{"formula": "PrGa2Al2", "sg": "I4/mmm", "xc": "PBE", "density [g/cm³]": 5.538, "mean NN distance [Å]": 2.704, "a-axis lattice constant [Å]": 4.231, "unit-cell parameter c [Å]": 11.20, "average distance from the Pr site to its 16 nearest neighbors [Å]": 3.378}
{"formula": "C2Si3", "sg": "No. 166", "xc": "PBEsol", "density [g/cm³]": 3.123, "mean NN distance [Å]": 1.942, "a-axis lattice constant [Å]": 2.874, "unit-cell parameter c [Å]": 48.31, "average distance from the C site to its 4 nearest neighbors [Å]": 1.795}
{"formula": "Nb2WMoO8", "sg": "No. 47", "xc": "PBEsol", "density [g/cm³]": 7.269, "mean NN distance [Å]": 1.990, "a-axis lattice constant [Å]": 2.789, "b [Å]": 6.962, "unit-cell parameter c [Å]": 6.984, "average distance from the Mo site to its 6 nearest neighbors [Å]": 2.037}
{"formula": "SrSc2ZrO6", "sg": "No. 121", "xc": "PBEsol", "density [g/cm³]": 4.926, "mean NN distance [Å]": 2.129, "a-axis lattice constant [Å]": 5.510, "unit-cell parameter c [Å]": 8.101, "average distance from the Sr site to its 20 nearest neighbors [Å]": 3.081}
{"formula": "Al3Ga3WO12", "sg": "R3", "xc": "PBE", "density [g/cm³]": 5.932, "mean NN distance [Å]": 1.904, "a-axis lattice constant [Å]": 8.839, "unit-cell parameter c [Å]": 8.267, "average distance from the Al site to its 7 nearest neighbors [Å]": 2.093}
{"formula": "HfMnB", "sg": "No. 189", "xc": "PBEsol", "density [g/cm³]": 11.31, "mean NN distance [Å]": 2.336, "a-axis lattice constant [Å]": 6.162, "unit-cell parameter c [Å]": 3.273, "average distance from the Mn site to its 12 nearest neighbors [Å]": 2.554}
{"formula": "MnBi2S4", "sg": "No. 166", "xc": "rev-vdW-DF2", "density [g/cm³]": 6.096, "mean NN distance [Å]": 2.675, "a-axis lattice constant [Å]": 3.918, "unit-cell parameter c [Å]": 36.95, "average distance from the S site to its 3 nearest neighbors [Å]": 2.668}
{"formula": "zinc-blende SnGe", "xc": "PBEsol", "density [g/cm³]": 5.554, "mean NN distance [Å]": 2.648, "a-axis lattice constant [Å]": 6.116, "average distance from the Sn site to its 4 nearest neighbors [Å]": 2.648}
{"formula": "CdTe", "sg": "No. 156", "xc": "PBE+D3(BJ)", "density [g/cm³]": 5.110, "mean NN distance [Å]": 2.768, "a-axis lattice constant [Å]": 4.573, "unit-cell parameter c [Å]": 4.307, "minimum nearest-neighbour distance for Cd [Å]": 2.768, "measured": "CdTe (F-43m): density 5.9 g/cm³ (298 K)"}
{"formula": "orthorhombic SrZrO3", "sg": "No. 62", "xc": "PBEsol", "density [g/cm³]": 5.493, "mean NN distance [Å]": 2.176, "a-axis lattice constant [Å]": 5.821, "b [Å]": 8.172, "unit-cell parameter c [Å]": 5.766, "minimum nearest-neighbour distance for Zr [Å]": 2.094, "measured": "density 5.45 g/cm³, a = 5.811, b = 8.196, c = 5.791 Å (diffraction, on the paper's own axes)"}
{"formula": "CuAlTe2", "sg": "I-42d", "xc": "PBE", "density [g/cm³]": 5.120, "mean NN distance [Å]": 2.616, "a-axis lattice constant [Å]": 6.089, "unit-cell parameter c [Å]": 12.10, "average distance from the Te site to its 4 nearest neighbors [Å]": 2.631, "measured": "density 5.5 g/cm³ (chalcopyrite), a = 5.96, c = 11.78 Å (experimental value quoted from Hahn et al.)"}
{"formula": "MgCuO2", "sg": "No. 166", "xc": "PBEsol", "density [g/cm³]": 5.324, "mean NN distance [Å]": 2.099, "a-axis lattice constant [Å]": 2.999, "unit-cell parameter c [Å]": 14.40, "average distance from the Cu site to its 6 nearest neighbors [Å]": 2.123}
{"formula": "Hg2SSe", "sg": "R-3m", "xc": "PBEsol", "density [g/cm³]": 9.827, "mean NN distance [Å]": 2.769, "a-axis lattice constant [Å]": 3.937, "unit-cell parameter c [Å]": 19.34, "average distance from the Hg site to its 6 nearest neighbors [Å]": 2.787}
{"formula": "CoRu2NiSi4", "sg": "No. 6", "xc": "PBE", "density [g/cm³]": 6.967, "mean NN distance [Å]": 2.358, "a-axis lattice constant [Å]": 5.522, "b [Å]": 2.984, "unit-cell parameter c [Å]": 6.250, "β (conventional cell) [degrees]": 90.13}
{"formula": "Zr2CN", "sg": "No. 123", "xc": "PBEsol", "density [g/cm³]": 7.066, "mean NN distance [Å]": 2.305}
{"formula": "V2S5", "sg": "No. 139", "xc": "PBEsol", "density [g/cm³]": 2.199, "mean NN distance [Å]": 2.179, "a-axis lattice constant [Å]": 6.053, "unit-cell parameter c [Å]": 10.80, "average distance from the S site to its 2 nearest neighbors [Å]": 2.198, "measured": "V2S5 (phase not stated): density 3 g/cm³ (288 to 298 K)"}
{"formula": "L12 LaPb3", "case": "-2% biaxial strain in the (001) plane", "xc": "r²SCAN", "density [g/cm³]": 10.54, "mean NN distance [Å]": 3.429, "shortest La–X distance (X in the first shell) [Å]": 3.429, "longest center-to-vertex distance in the La coordination polyhedron [Å]": 3.516, "strain along the (001) plane normal [%]": 2.881}
{"formula": "V6CoNi", "sg": "No. 200", "case": "+3% uniaxial strain along [001]", "xc": "PBEsol", "density [g/cm³]": 7.104, "mean NN distance [Å]": 2.366, "shortest Ni–X distance (X in the first shell) [Å]": 2.559, "longest center-to-vertex distance in the Ni coordination polyhedron [Å]": 2.630, "⟨ε⊥⟩ [%]": -0.658}
{"formula": "MnGa4", "sg": "No. 229", "case": "+3.6% biaxial strain in the (001) plane", "xc": "PBE", "density [g/cm³]": 5.963, "mean NN distance [Å]": 2.473, "shortest Ga–X distance (X in the first shell) [Å]": 2.473, "longest center-to-vertex distance in the Ga coordination polyhedron [Å]": 2.473, "strain along the (001) plane normal [%]": -1.944}
{"formula": "KNi2Hg9", "sg": "P6/mmm", "xc": "PBE", "density [g/cm³]": 10.84, "mean NN distance [Å]": 2.873, "a-axis lattice constant [Å]": 9.060, "unit-cell parameter c [Å]": 4.226, "average distance from the Ni site to its 9 nearest neighbors [Å]": 2.822}
{"formula": "TiNb3Ru8", "sg": "No. 115", "xc": "PBE", "density [g/cm³]": 10.10, "mean NN distance [Å]": 2.688, "a-axis lattice constant [Å]": 5.093, "unit-cell parameter c [Å]": 7.195, "average distance from the Ru site to its 6 nearest neighbors [Å]": 2.546}
{"formula": "hcp Y", "sg": "No. 194", "xc": "r²SCAN", "density [g/cm³]": 4.408, "mean NN distance [Å]": 3.554, "a-axis lattice constant [Å]": 3.686, "unit-cell parameter c [Å]": 5.694, "average distance from the Y site to its 12 nearest neighbors [Å]": 3.620, "measured": "density 4.47 g/cm³ (hcp, 293 K), a = 3.65 Å (hexagonal)"}
{"formula": "CsSr4", "sg": "No. 166", "xc": "r²SCAN", "density [g/cm³]": 2.545, "mean NN distance [Å]": 4.332, "a-axis lattice constant [Å]": 4.410, "unit-cell parameter c [Å]": 56.18, "average distance from the Cs site to its 12 nearest neighbors [Å]": 4.635}
{"formula": "InCuS", "sg": "Cmme", "xc": "LDA", "density [g/cm³]": 4.669, "mean NN distance [Å]": 2.306, "a-axis lattice constant [Å]": 5.696, "b [Å]": 10.06, "unit-cell parameter c [Å]": 5.222, "average distance from the S site to its 2 nearest neighbors [Å]": 2.090}
{"formula": "In5GaN6", "sg": "Pm", "xc": "PBE", "density [g/cm³]": 6.604, "mean NN distance [Å]": 2.107, "a-axis lattice constant [Å]": 6.080, "b [Å]": 3.502, "unit-cell parameter c [Å]": 8.596, "β (conventional cell) [degrees]": 90.07}
{"formula": "Co3S4", "sg": "No. 227", "case": "-1% biaxial strain in the (001) plane", "xc": "PBE", "density [g/cm³]": 5.110, "mean NN distance [Å]": 2.156, "shortest S–X distance (X in the first shell) [Å]": 2.119, "longest center-to-vertex distance in the S coordination polyhedron [Å]": 2.257, "strain along the (001) plane normal [%]": 0.978, "measured": "unstrained Co3S4 (linneite, cubic, Fd-3m): density 4.86 g/cm³"}
{"formula": "B2 ZrRh", "xc": "PBE", "density [g/cm³]": 9.008, "mean NN distance [Å]": 2.854, "a-axis lattice constant [Å]": 3.295, "average distance from the Zr site to its 8 nearest neighbors [Å]": 2.854, "measured": "a = 3.295 Å (diffraction)"}
{"formula": "CrPI", "sg": "P-6m2", "xc": "rev-vdW-DF2", "density [g/cm³]": 4.819, "mean NN distance [Å]": 2.530, "a-axis lattice constant [Å]": 3.663, "unit-cell parameter c [Å]": 12.45, "average distance from the Cr site to its 6 nearest neighbors [Å]": 2.596}
{"formula": "CuIn5O8", "sg": "No. 216", "case": "+0.5% uniaxial strain along [001]", "xc": "r²SCAN", "density [g/cm³]": 6.771, "mean NN distance [Å]": 2.127, "shortest Cu–X distance (X in the first shell) [Å]": 2.102, "longest center-to-vertex distance in the Cu coordination polyhedron [Å]": 2.102, "⟨ε⊥⟩ [%]": -0.191}
{"formula": "Ba3O2Te", "sg": "I4/mmm", "xc": "PBEsol", "density [g/cm³]": 5.198, "mean NN distance [Å]": 2.703, "a-axis lattice constant [Å]": 4.492, "unit-cell parameter c [Å]": 18.10, "average distance from the Te site to its 6 nearest neighbors [Å]": 3.233}
{"formula": "Mg5ZnSSe5", "sg": "No. 6", "xc": "PBE", "density [g/cm³]": 3.310, "mean NN distance [Å]": 2.528, "a-axis lattice constant [Å]": 7.227, "b [Å]": 4.163, "unit-cell parameter c [Å]": 10.23, "β (conventional cell) [degrees]": 90.12}
{"formula": "Ta2PtNiSi2", "sg": "No. 11", "xc": "PBEsol", "density [g/cm³]": 13.26, "mean NN distance [Å]": 2.404, "a-axis lattice constant [Å]": 6.282, "b [Å]": 3.739, "unit-cell parameter c [Å]": 7.168, "β (conventional cell) [degrees]": 92.07}